Simulation summary

Br3 F1 Fr6 H2 (No. 8) by HSE06 hybrid DFT => formation energy -1.38 eV/atom
YMn2Ge2 (I4/mmm) by DFT (PBEsol) => lattice constant a 3.885 Å, lattice constant c 10.67 Å, density 7.096 g/cm³, mean distance to the nearest neighbour 2.517 Å, shortest distance between two atoms 2.389 Å; vs experimental value: a = 3.994, c = 10.865 Å (polycrystal, 300 K, powder X-ray diffraction), density = 6.63 g/cm³ (ThCr2Si2 type, powder, 293 K, from lattice constants, neutron diffraction)
Y<sub>3</sub>IrAg<sub>2</sub> intermetallic (No. 164), (10-10)-oriented surface, 8.6 Å thin film by r2SCAN meta-GGA => mean distance to the nearest neighbour 2.916 Å, distance between the film's outermost nuclei 7.065 Å, shortest distance between two atoms 2.823 Å
barium strontium bismuth oxide Ba<sub>2</sub>Sr<sub>4</sub>Bi<sub>3</sub>O<sub>2</sub> (No. 139), (101)-oriented surface, 9.9 Å thin film by DFT (PBEsol) => density of states within about 0.2 eV of the Fermi level 0.703 states/eV per atom
Ti4CrN5 (R-3m) by HSEsol => largest spin moment on one atom 2.380 μB
Cs3H2F (Immm), (001) surface, 13.0 Å film by r2SCAN meta-GGA => surface energy 0.23 J/m2
TiPt2CuAl2 (P2/m), (110) surface, 3.8 Å film by HSE06 hybrid DFT (remark: doubtful) => density of states within about 0.2 eV of the Fermi level 0.451 states/eV per atom
strontium lanthanum oxide Sr<sub>2</sub>La<sub>2</sub>O<sub>5</sub> (No. 64), (001)-oriented surface, 10.2 Å thin film by HSE06 hybrid DFT => theoretical smallest direct gap 3.708 eV
chromium carbide Cr<sub>3</sub>C<sub>2</sub> (No. 167) by r2SCAN meta-GGA => lowest optical phonon at the zone centre (negative if imaginary) -118.0 cm⁻¹
sodium aluminum silicide NaAlSi (No. 129), (100)-oriented surface, 10.3 Å thin film by DFT (PBEsol) => work function 3.62 eV
palladium selenide Pd<sub>3</sub>Se<sub>4</sub> (No. 166) by r²SCAN+D3(BJ) => lattice constant a 3.746 Å, lattice constant c 33.49 Å
CsKCdSn intermetallic (No. 38), neutral K vacancy (V<sub>K</sub>), 32-atom cell, chemical potentials of the pure elements by r²SCAN+D3(BJ) => formation energy 1.13 eV
Mo2TiWS8 (Imm2), neutral V_Mo, relative to the pure elements, supercell of 24 atoms by DFT-LDA (remark: doubtful: it includes the strain energy of another functional's geometry) => formation energy 6.45 eV
Hg3 S2 Se1 (No. 9), (010)-oriented surface, 6.3 Å thin film by r²SCAN+D3(BJ)-ATM => electron affinity 4.57 eV
Pb2Sn4Se5Te (P3m1), Au substituting for Sn (site 2 of 4), 1 in 12 by r2SCAN meta-GGA (remark: doubtful: the cells may differ in a second way, such as a distortion that only some of them made, so their differences needn't come from the stated change) => substitution energy 1.15 eV
La<sub>4</sub>Zn<sub>3</sub>Bi<sub>8</sub> intermetallic (No. 42), neutral Bi vacancy (V<sub>Bi</sub>) (site 2 of 3), 30-atom cell, chemical potentials of the pure elements by DFT-LDA (remark: doubtful: it includes the strain energy of another functional's geometry) => formation energy 1.62 eV
La<sub>2</sub>CrAl<sub>3</sub> intermetallic (No. 194) by r2SCAN meta-GGA => density of states within about 0.4 eV of the Fermi level 0.586 states/eV per atom, spin polarisation near the Fermi level 9.55 %, largest spin moment on one atom 3.747 μB
nickel oxide NiO<sub>2</sub> (No. 186), 2D form, 2-layer slab by rVV10 => ionization energy 8.13 eV
LaRhPdSi2 (I-4m2) by AM05 => theoretical band gap 0.00 eV
Sc<sub>4</sub>ZrZn intermetallic (No. 123), (110)-oriented surface, 4.5 Å thin film by DFT (PBEsol) => density of states within about 0.2 eV of the Fermi level 1.478 states/eV per atom
Au2GeSb (R-3m), (11-20) surface, 7.9 Å film by r2SCAN meta-GGA => density of states within about 0.2 eV of the Fermi level 0.470 states/eV per atom
MgZrPd<sub>2</sub> intermetallic (No. 225), (110)-oriented surface, 6.9 Å thin film by rVV10 => work function 4.17 eV
yttrium indium selenide Y<sub>4</sub>In<sub>5</sub>Se<sub>3</sub> (No. 12) by SevenNet-l3i5 (machine-learned potential) => bulk modulus 58 GPa
Sr<sub>2</sub>MgGa<sub>3</sub>Al<sub>4</sub> intermetallic (No. 21) by v2-sregTM => density of states within about 0.4 eV of the Fermi level 0.273 states/eV per atom